OFR2 run on Ir2Nb3V3 (R32) finished: DOS within ~0.2 eV of E_F = 0.659 states/eV per atom
r2SCAN+SOC run on AlNbTi (P63/mmc), strained +1.2% in shear between [11-20] and [1-100] finished: DOS within ~0.2 eV of E_F = 0.423 states/eV per atom, E_strain = 0.642 meV per atom, τ = 1.030 GPa
DFT-LDA run on NiCuAl (Cmcm), +2.4% biaxial strain in the (010) plane finished: DOS within ~0.2 eV of E_F = 0.300 states/eV per atom, E_strain = 11.18 meV per atom, direction-averaged in-plane stress σ_ip (positive for tension) = 6.386 GPa
HSE12s run on Zr4CN2O (P2/m), lattice fixed to that of Ti4CN2O finished: DOS within ~0.2 eV of E_F = 0.218 states/eV per atom
DFT-LDA run on Ga3AuSr (I4mm), lattice fixed to that of SrNiGa3 finished: DOS within ~0.2 eV of E_F = 0.333 states/eV per atom
SCAN run on Ag5La (F-43m) finished: DOS within ~0.2 eV of E_F = 0.552 states/eV per atom
HSE run on SrMgCo2Si2 (P-3m1) finished: DOS within ~0.2 eV of E_F = 0.352 states/eV per atom, spin polarization near the Fermi level = 1.72 %, maximum spin magnetic moment on a single atom = 1.895 μ_B
r2SCAN-L run on CeCuGe (P63/mmc), -0.8% biaxial strain in the (0001) plane finished: DOS within ~0.2 eV of E_F = 0.913 states/eV per atom, spin polarization near the Fermi level = 84.55 %, maximum spin magnetic moment on a single atom = 0.875 μ_B [expt.: unstrained CeCuGe (P63/mmc): ordered moment = 1.11 μB (for Ce, 1.5 K, neutron powder diffraction)]
HSEsol run on Nb6TiZr2 (Fmmm), pressure: 3 GPa finished: DOS within ~0.2 eV of E_F = 1.146 states/eV per atom
SCAN+rVV10 run on ZrTaAlC (P-6m2) finished: DOS within ~0.2 eV of E_F = 0.377 states/eV per atom, energy relative to the P63mc phase = 9.99 meV per atom
GGA-PBEsol run on Nb2PtAl3 (P3m1) finished: DOS within ~0.2 eV of E_F = 0.711 states/eV per atom
vdW-DF run on Ge3Pb6C (R3m) finished: DOS within ~0.2 eV of E_F = 0.252 states/eV per atom
MS2 run on NiMoAs (P-62m) (remark: doubtful: the average over energy may be far from the value at the Fermi level itself, and can even change the other way) finished: DOS within ~0.2 eV of E_F = 0.781 states/eV per atom
r²SCAN run on MgPd3 (I4/mmm) finished: DOS within ~0.2 eV of E_F = 0.600 states/eV per atom, mean carrier speed at the Fermi energy = 3.053 10⁵ m/s
HSE run on AlZn2Ti3 (P4/mmm) finished: DOS within ~0.2 eV of E_F = 0.680 states/eV per atom
DFT-LDA run on Sn2Ru2LaY (P4mm) finished: DOS within ~0.2 eV of E_F = 0.753 states/eV per atom
r²SCAN run on Ti5Zn (P-6m2) finished: DOS within ~0.2 eV of E_F = 0.849 states/eV per atom, intraband plasma frequency ω_p (isotropic average) = 3.358 eV, free-carrier plasma energy in the ab plane = 3.895 eV, Drude plasma energy ħω_p along the c axis = 1.867 eV, directionally averaged resistivity–mean free path product = 15.47 10⁻¹⁶ Ω m², resistivity–mean free path product in the basal plane = 11.64 10⁻¹⁶ Ω m²
DFT-LDA run on YRu2P2 (I4/mmm) finished: DOS within ~0.2 eV of E_F = 0.368 states/eV per atom
HSE run on Al2GaP3 (Immm) finished: DOS within ~0.2 eV of E_F = 0.346 states/eV per atom
r2SCAN+D3(BJ) run on AgGaSe2 (R-3m) finished: DOS within ~0.2 eV of E_F = 0.229 states/eV per atom, mean carrier speed at the Fermi energy = 4.232 10⁵ m/s
HSEsol run on Zn4Pd3Rh (P4/mmm) finished: DOS within ~0.2 eV of E_F = 0.161 states/eV per atom
DFT-LDA run on Zr2IrNi3 (R-3m) finished: DOS within ~0.2 eV of E_F = 0.864 states/eV per atom
TPSS run on AgPt2Mo (P4/mmm) finished: DOS within ~0.2 eV of E_F = 0.555 states/eV per atom, mean carrier speed at the Fermi energy = 5.197 10⁵ m/s
GGA-PBEsol run on ZrPt3Si2 (P6/mmm) finished: DOS within ~0.2 eV of E_F = 0.741 states/eV per atom, modulus of rigidity (Hill average) = 56.65 GPa, Young's modulus (Voigt–Reuss–Hill average) = 156.0 GPa, elastic constant C11 = 277.6 GPa, elastic constant C12 = 167.3 GPa, elastic constant C13 = 159.9 GPa
N12 run on Ir2MoTi3 (Cmmm) finished: DOS within ~0.2 eV of E_F = 0.450 states/eV per atom
DFT-LDA run on Sc2MnO (R3m) finished: DOS within ~0.2 eV of E_F = 0.754 states/eV per atom, mean carrier speed at the Fermi energy = 2.473 10⁵ m/s, spin polarization near the Fermi level = -17.11 %, maximum spin magnetic moment on a single atom = 3.538 μ_B
rev-vdW-DF2 run on Hf2N2Te (P63/mmc) finished: DOS within ~0.2 eV of E_F = 0.102 states/eV per atom
GGA-PBEsol run on AuCoBa2N (P4/mmm), pressure: 1.5 GPa finished: DOS within ~0.2 eV of E_F = 0.444 states/eV per atom
r²SCAN run on Ti6AgTe2 (P-62m) (remark: doubtful: the average over energy may be far from the value at the Fermi level itself, and can even change the other way) finished: DOS within ~0.2 eV of E_F = 0.661 states/eV per atom
HSE run on InPd3 (Pm-3m) finished: DOS within ~0.2 eV of E_F = 0.487 states/eV per atom, mean carrier speed at the Fermi energy = 5.233 10⁵ m/s
HSE run on YLaSbTe (R3m) finished: DOS within ~0.2 eV of E_F = 0.357 states/eV per atom, mean carrier speed at the Fermi energy = 7.328 10⁵ m/s
HSE12 run on LuAuSi (P63/mmc) (remark: doubtful) finished: DOS within ~0.2 eV of E_F = 0.306 states/eV per atom